Computed values

Task: estimate the MS2 result for C15 CePt<sub>2</sub>.
Answer: Ce spin moment 0.97 Bohr magnetons

Task: estimate the rev-vdW-DF2 result for Ce<sub>3</sub>Pd<sub>3</sub>Bi<sub>4</sub> (I-43d).
Answer: Ce spin moment 0.00 Bohr magnetons

Task: estimate the AM05 result for CeNiC<sub>2</sub> (Amm2).
Answer: Ce spin moment 0.00 Bohr magnetons
When it is measured, the ordered moment is 0.25 μB (orthorhombic CeNiC2 type, for Ce, neutron diffraction).

Task: estimate the optB86b-vdW result for Ce2O3 (P-3m1).
Answer: Ce spin moment 0.81 Bohr magnetons